First-principles data

1. Li2CoCrO4 (space group C2/m), +0.5% uniaxial strain along [001]: DFT (PBEsol) lattice parameter a 9.567 Å, length of lattice vector b 2.823 Å, cell parameter along the c axis 4.938 Å, density ρ 4.771 g/cm3, ⟨dNN⟩ 1.961 Å, shortest O–neighbor distance in the first coordination shell 1.922 Å
2. SiSb4Te7 (space group P-3m1): r2SCAN+rVV10 lattice parameter a 4.251 Å, cell parameter along the c axis 24.09 Å, density ρ 6.202 g/cm3, ⟨dNN⟩ 2.993 Å, shortest Te–neighbor distance in the first coordination shell 2.926 Å, longest Te bond length in the first coordination shell 3.183 Å
3. Ba2UP2O10 (space group C2/m): r2SCAN meta-GGA lattice parameter a 12.63 Å, length of lattice vector b 5.457 Å, cell parameter along the c axis 7.006 Å, density ρ 5.187 g/cm3, ⟨dNN⟩ 1.738 Å, conventional unit-cell parameter β 103.1 °; vs observed: a = 12.602, b = 5.388, c = 6.953 Å (293 K, X-ray diffraction, on the paper's own axes)
4. Au2InSn (space group R3m): r2SCAN meta-GGA lattice parameter a 4.090 Å, cell parameter along the c axis 19.14 Å, density ρ 11.27 g/cm3, ⟨dNN⟩ 2.830 Å
5. CaMgNiGa2 (space group P4/mmm), at 3 GPa: r2SCAN meta-GGA lattice parameter a 4.528 Å, cell parameter along the c axis 4.628 Å, density ρ 4.595 g/cm3, ⟨dNN⟩ 2.461 Å, shortest Ca–neighbor distance in the first coordination shell 3.202 Å, longest Ca bond length in the first coordination shell 3.237 Å
6. In4Al3NAs6 (space group R3m), +4.5% biaxial strain in the (0001) plane: r2SCAN meta-GGA lattice parameter a 4.260 Å, cell parameter along the c axis 68.58 Å, density ρ 4.640 g/cm3, ⟨dNN⟩ 2.467 Å, shortest As–neighbor distance in the first coordination shell 2.441 Å, longest As bond length in the first coordination shell 2.657 Å
7. CoPtNi2Si5 (space group Imm2): DFT (PBEsol) lattice parameter a 3.781 Å, length of lattice vector b 3.791 Å, cell parameter along the c axis 16.62 Å, density ρ 7.136 g/cm3, ⟨dNN⟩ 2.295 Å
8. NbVRu3Si2 (space group R3m), +1% biaxial strain in the (0001) plane: r2SCAN meta-GGA lattice parameter a 4.200 Å, cell parameter along the c axis 20.26 Å, density ρ 8.098 g/cm3, ⟨dNN⟩ 2.520 Å, shortest V–neighbor distance in the first coordination shell 2.509 Å, longest V bond length in the first coordination shell 3.085 Å
9. Mn3FeAl4 (space group P4/mmm), -1.5% uniaxial strain along [001]: DFT (PBEsol) lattice parameter a 2.848 Å, cell parameter along the c axis 12.01 Å, density ρ 5.602 g/cm3, ⟨dNN⟩ 2.494 Å, shortest Fe–neighbor distance in the first coordination shell 2.431 Å, longest Fe bond length in the first coordination shell 2.431 Å
10. Ag2Sb2SeS5 (space group Cm), at 3 GPa: r2SCAN meta-GGA lattice parameter a 13.98 Å, length of lattice vector b 3.768 Å, cell parameter along the c axis 9.418 Å, density ρ 5.006 g/cm3, ⟨dNN⟩ 2.478 Å
11. Zr3IrCoNiAl3 (space group P-6), +3.6% biaxial strain in the (0001) plane: r2SCAN meta-GGA lattice parameter a 7.257 Å, cell parameter along the c axis 3.247 Å, density ρ 7.450 g/cm3, ⟨dNN⟩ 2.581 Å, shortest Zr–neighbor distance in the first coordination shell 2.676 Å, longest Zr bond length in the first coordination shell 3.065 Å
12. Hf6SnBi2 (space group P-62m), -3% uniaxial strain along [0001]: r2SCAN meta-GGA lattice parameter a 7.723 Å, cell parameter along the c axis 3.923 Å, density ρ 13.17 g/cm3, ⟨dNN⟩ 2.907 Å, shortest Bi–neighbor distance in the first coordination shell 2.930 Å, longest Bi bond length in the first coordination shell 3.074 Å
13. Ga5N2Sb3 (space group Cm): r2SCAN meta-GGA lattice parameter a 12.58 Å, length of lattice vector b 3.881 Å, cell parameter along the c axis 9.642 Å, density ρ 5.990 g/cm3, ⟨dNN⟩ 2.235 Å, conventional unit-cell parameter β 119.1 °
14. LaSc3As4Se4 (space group Pm), +0.75% biaxial strain in the (010) plane: HSE06 hybrid DFT lattice parameter a 7.125 Å, length of lattice vector b 3.757 Å, cell parameter along the c axis 9.532 Å, density ρ 5.788 g/cm3, ⟨dNN⟩ 2.718 Å, shortest Se–neighbor distance in the first coordination shell 2.763 Å
15. In2GaP2As (space group Immm), at 10 GPa: r2SCAN meta-GGA lattice parameter a 3.668 Å, length of lattice vector b 5.268 Å, cell parameter along the c axis 11.35 Å, density ρ 6.606 g/cm3, ⟨dNN⟩ 2.584 Å, shortest In–neighbor distance in the first coordination shell 2.649 Å
16. CrGa (space group I-4m2): DFT (PBEsol) lattice parameter a 3.546 Å, cell parameter along the c axis 18.14 Å, density ρ 7.092 g/cm3, ⟨dNN⟩ 2.477 Å